Simulation summary

With HSE06, we obtain for hexagonal B2Ba3O12Ti3 [No. 189] (+0.8% biaxial strain in the (0001) plane) a theoretical lowest direct band-gap energy E_dir of 4.156 eV.

With HSE06, we obtain for trigonal HKNaSb [No. 156] a theoretical lowest direct band-gap energy E_dir of 1.858 eV and a harmonic average of the effective mass of holes over crystal directions of 0.643 m_0.

With MGGAC, we obtain for tetragonal CuLa2LiO2Se2 [No. 115] a theoretical lowest direct band-gap energy E_dir of 2.565 eV.

With GW (G0W0 from r2SCAN), we obtain for tetragonal CuScTe2 [No. 113] a theoretical lowest direct band-gap energy E_dir of 1.020 eV.

With r²SCAN, we obtain for orthorhombic AsCsLi2 [No. 59] (on the lattice of CsLi2Sb) a theoretical lowest direct band-gap energy E_dir of 0.801 eV.

Calculations on trigonal La3LuO6 [No. 156] (+3.6% uniaxial strain along [0001]) with DSH+SOC yield a theoretical lowest direct band-gap energy E_dir of 6.662 eV.

Calculations on HfSiO4 [P63mc] (on the lattice of TiSiO4) with optPBE-vdW yield a theoretical lowest direct band-gap energy E_dir of 4.510 eV.

Calculations on monoclinic AlCdN3Si [No. 4] (+1.5% biaxial strain in the (100) plane) with GLLB-SC yield a theoretical lowest direct band-gap energy E_dir of 3.991 eV.

Calculations on tetragonal cadmium germanium nitride [No. 122] (+1.6% biaxial strain in the (001) plane) with DD-r2SCANH yield a theoretical lowest direct band-gap energy E_dir of 2.040 eV.

With rMS-RPBEl, we obtain for tetragonal AgC2K [No. 123] a theoretical lowest direct band-gap energy E_dir of 2.832 eV.

Calculations on Pt2GeO6 [C2/m] with TM yield a theoretical lowest direct band-gap energy E_dir of 2.029 eV.

With evGW@r2SCAN, we obtain for monoclinic cadmium pyrophosphate [No. 12] a theoretical lowest direct band-gap energy E_dir of 7.112 eV.

With HSE06, we obtain for cubic molybdenum dinitride [No. 227] a theoretical lowest direct band-gap energy E_dir of 0.773 eV.

Calculations on monoclinic Cu2S3Si (+1.8% shear strain between [010] and [100]) with ωB97X yield a theoretical lowest direct band-gap energy E_dir of 7.489 eV. Measurements on unstrained Cu2S3Si (Cc) find a band gap of 2.56 eV (powder).

Calculations on hexagonal O2RbSc [No. 194] (at 3 GPa) with r²SCAN yield a theoretical lowest direct band-gap energy E_dir of 4.469 eV.

Calculations on monoclinic CdCu2Se3SiTe [No. 8] with HSE06 yield a theoretical lowest direct band-gap energy E_dir of 1.395 eV.